Computed values

r2SCAN meta-GGA gives α-sodium aluminate (temperature: 300) a max. principal κ$_L$ (300 K, BTE, r2SCAN) of 27.83 W/(m·K), a r2SCAN-BTE orientationally averaged lattice thermal conductivity at 300 K in the isotopically pure limit of 22.99 W/(m·K), a τ$_{4ph}$⁻¹/τ$_{tot}$⁻¹ for heat-carrying modes (r2SCAN-BTE, T = 300 K) of 7.0 %, a phonon mean free path at 50% cumulative lattice thermal conductivity at 300 K (BTE, r2SCAN) of 14.4 nm, a phononic thermal conductivity κ$_{ph}$ parallel to the crystallographic a axis at 300 K from the BTE at the r2SCAN level of 27.83 W/(m·K) and a BTE-calculated b-direction phonon thermal conductivity κ$_{ph}$ at 300 K in r2SCAN of 27.83 W/(m·K).

r2SCAN meta-GGA predicts that tetragonal Ga$_2$BeGeN$_4$ [P$\bar{4}$2m, no. 111] has a shear modulus of 130 GPa and a Young's modulus of 322 GPa.

r2SCAN meta-GGA gives monoclinic PtPo$_7$O$_{16}$ [C2, no. 5] a formation enthalpy of -1.0 eV per atom.

r2SCAN meta-GGA predicts that triclinic Ti$_{11}$Sc$_4$MgN$_{17}$ [P1, no. 1] has a net magnetization of 0.0 μB/atom.

r2SCAN+rVV10 gives cubic SnRa$_3$O [Pm$\bar{3}$m, no. 221] a formation enthalpy of -1.5 eV per atom.

Meep, on r2SCAN gives hexagonal SnIrHf [P$\bar{6}$2c, no. 190] a photomask dense-line image contrast of 93.9 % and a mask ΔBF between two pitches of 7.5 nm.

r2SCAN+rVV10 predicts that orthorhombic Zn$_2$AsN$_3$ [Cmc2$_1$, no. 36] has a formation enthalpy of -0.2 eV per atom.

r2SCAN meta-GGA predicts that Ba3(AsO4)2 [R-3m] has a bulk modulus K of 78 GPa.

Boltzmann equation in r2SCAN+U, with Cs's mass set to 23 predicts that langbeinite-type Mo$_3$Ni$_2$Cs$_2$O$_{12}$ (temperature: 300, mass of: Cs, mass: 23.0) (remark: without scattering by spins) has a lattice thermal conductivity along the b axis at 300 K (BTE, r2SCAN+U) with the atomic mass of one element modified of 1.02 W/(m·K) and a c-axis lattice thermal conductivity at 300 K from the Boltzmann transport equation in r2SCAN+U with the atomic mass of one element modified of 1.02 W/(m·K).

r2SCAN+rVV10 predicts that orthorhombic beryllium silicon nitride [Pca2$_1$, no. 29] has a bulk modulus K of 239 GPa.

r2SCAN+U, Reuss's bound at 300 K predicts that 2H-cuprous chromite has a bulk modulus at 300 K (Reuss average, r2SCAN+U) of 153.7 GPa. Measurements on CuCrO2 (R-3m) find a bulk modulus of 156.7 GPa (powder, high-pressure X-ray diffraction).

r2SCAN meta-GGA predicts that orthorhombic Cr$_2$O$_3$F [Pmn2$_1$, no. 31] has a bulk modulus K of 208 GPa.